DFT results

alpha-germanium nitride by DFT-r2SCAN (remark: without LO-TO splitting) => highest-frequency Γ mode without LO–TO splitting 900 1/cm; vs experiment: Ge3N4 (Fd-3m): highest zone-centre phonon 854 cm⁻¹ (polycrystal, Raman)
NbZr₃O₈ in Pmmm by MACE-MPA-0 (machine-learned potential) (remark: without LO-TO splitting) => highest-frequency Γ mode without LO–TO splitting 637 1/cm